Simulation summary

Crystal; Symmetry; System; Method; Remark; Cell volume per atom [Å³ per atom]; observed
CuMnZr2; Immm, No. 71; (001)-plane biaxial strain: -1.5%; SG4; -; 16.0; -
CdHg2S5Zn2; R3m, No. 160; -; vdW-DF2; -; 26.0; -
La2Mg4PtZn; Amm2, No. 38; -; GGA-PBEsol; -; 23.3; -
C4NiS8Ta8; R-3m, No. 166; -; r²SCAN; doubtful; 15.3; -
As2In3P; P4/mmm, No. 123; -; GGA-PBEsol; doubtful: the cell's symmetry or starting geometry may have kept it from a lower structure; 21.0; -
Ge2PtZr; P4/nmm, No. 129; -; MACE-MPA-0 (machine-learned potential); -; 17.7; -
TaNbWMo; P4mm; -; GGA-PBEsol; -; 16.4; -
HgLi2S2Se2Si; Fmm2, No. 42; -; r²SCAN; -; 22.3; -
Cd3HgS3Se; P4/mmm, No. 123; -; PET-OMat-S (machine-learned potential); -; 21.8; -
C18H8N4O2; C2/m, No. 12; +1% uniaxial strain parallel to [100]; r²SCAN+D3(BJ)-ATM; -; 9.7; unstrained C18H8N4O2 (C2/m): volume = 10.04 Å³/atom (296 K, diffraction)
Au5Pt; P-62m, No. 189; -; EAM (force field); -; 17.5; -
Au2La3; R-3c, No. 167; -; r²SCAN; -; 30.0; -
Ge4Sn2STe5; P3m1; -; MACE-MPA-0 (machine-learned potential); -; 28.9; -
Al4AsP3S8Se8; C2, No. 5; -; PET-OMat-S (machine-learned potential); -; 26.3; -
Al10As2GaInN10; P1, No. 1; +2% uniaxial strain parallel to [100]; MACE-MPA-0 (machine-learned potential); -; 12.9; -
Ti6Nb3FeIr2; Cmmm; -; PET-OMat-S (machine-learned potential); -; 16.0; -